First-principles data

## ScNbO4 (C2/m)
SCAN results
remark: doubtful: it includes the strain energy of another functional's geometry
formation energy: -3.30 eV/atom

## CaMg2Ag3 (P4/mmm)
WC results
remark: doubtful: it includes the strain energy of another functional's geometry
formation energy: -0.26 eV/atom

## Al2 Na2 S3 Se1 (No. 5)
r2SCAN meta-GGA results
remark: doubtful
hole mass (harmonic mean over directions): 1.738 m_e

## Co1 Ir3 Ti2 (No. 166)
DFT-LDA results
remark: doubtful: it includes the strain energy of another functional's geometry
formation energy: -0.44 eV/atom

## Ge1 Ru2 Si1 Y1 (No. 107), under biaxial strain of +3% in the (001) plane
r2SCAN meta-GGA results
remark: without LO-TO splitting
highest zone-center phonon frequency: 366 cm-1

## Ag (Fm-3m), +1.5% biaxial strain in the (111) plane
GGA-PBEsol results
resistivity times mean free path, ρλ (in the basal plane): 8.522 10⁻¹⁶ Ω m²
resistivity times mean free path, ρλ (along c): 8.328 10⁻¹⁶ Ω m²
energy relative to the unstrained cell: 4.197 meV/atom
mean in-plane stress, positive in tension: 2.736 GPa

## S9 W2 Y2 (No. 2)
PET-OMAD-S (machine-learned potential) results
remark: without LO-TO splitting
highest zone-center phonon frequency: 470 cm-1

## Al2 Ca1 Ge2 (No. 12)
TM results
density of states within about 0.4 eV of the Fermi level: 0.125 states/eV per atom

## Ni1 Ta3 (No. 223)
HSE06 hybrid DFT results
remark: without LO-TO splitting
highest zone-center phonon frequency: 283 cm-1

## YPt2Pd (Cmmm)
WC results
density of states within about 0.4 eV of the Fermi level: 0.691 states/eV per atom

## Ag1 F4 Sb1 (No. 123)
PBEsol+D4 results
remark: without LO-TO splitting
highest zone-center phonon frequency: 367 cm-1

## Br6 Ca1 Na2 Sn1 (No. 146)
GGA-PBEsol results
static dielectric constant: 10.4

## silver chloride (No. 194)
r2SCAN meta-GGA results
volume: 21.1 Å³/atom
lab value: AgCl (Fm-3m): volume 21.33 Å³/atom (diffraction)

## Ag3 Au1 (No. 194)
r2SCAN+SOC results
formation energy: -0.05 eV/atom

## N1 O1 V1 (No. 14)
PET-OMAD-S (machine-learned potential) results
bulk modulus: 247 GPa

## 1T-silicon ditelluride, same cell size and shape as AsTe2
GGA-PBEsol results
remark: doubtful
mean Fermi velocity: 8.266 10⁵ m/s